PBEsol predicts that AuSn<sub>2</sub> in R-3m has a volume per atom of 25 Å^3/atom. In the lab, AuSn2 (Pbca) shows a volume of 23.88 Å³/atom (diffraction).
r2SCAN predicts that PtAl7 in Fmmm has a ρ(300 K) of 10 μΩ·cm.
HSE06 gives ZrNb3C3 in R3m a calculated band gap of 0.0 eV.
Stillinger-Weber (force field) predicts that Zn2CdHgS3Se in Amm2 has a volume per atom of 23 Å^3/atom.
mBEEF gives ordered CsSnCl<sub>2.5</sub>I<sub>0.5</sub> in Amm2 (+2% biaxial strain in the (001) plane, other dimensions held) an E<sub>strain</sub> of 4.001 meV/atom and an average of the two in-plane principal stresses (tension taken as positive) of 0.844 GPa.
SevenNet-0 (machine-learned potential) predicts that Na2CdPbO4 in I-42m (remark: without LO-TO splitting) has a maximum zone-center phonon frequency (no LO-TO splitting) of 523 cm^-1.
r²SCAN+rVV10 gives SrGe<sub>2</sub>Cl<sub>6</sub> in C2/m a lowest zone-centre optic mode frequency (negative when imaginary) of -85.61 cm^-1.
PBEsol gives V<sub>2</sub>W<sub>2</sub>CN<sub>3</sub> in Pmm2 a formation enthalpy of -0.7 eV/atom.
WC predicts that MgScIrCu in F-43m has an average DOS within approximately ±0.2 eV of the Fermi level of 0.551 states/eV per atom and an avg. Fermi velocity v<sub>F</sub> of 4.930 10⁵ m/s.
r²SCAN+rVV10 gives ZnWS4 in C2/c a volume per atom of 22 Å^3/atom.
HSE06 predicts that Rb3CO3F in P63/m has a largest normal-mode wavenumber at the simulation cell's Brillouin-zone center of 1447 cm^-1.
r2SCAN gives Ca<sub>6</sub>S<sub>5</sub>Se in C2/m (-1% uniaxial strain along [100]) a lattice parameter along the a axis of 6.956 Å, a b-axis length of 12.19 Å, a lattice parameter c of 7.040 Å, a mass density of 2.829 g/cm^3, an avg. NN distance r<sub>NN</sub> of 2.833 Å and a d<sub>min</sub>(Ca–first shell) of 2.808 Å.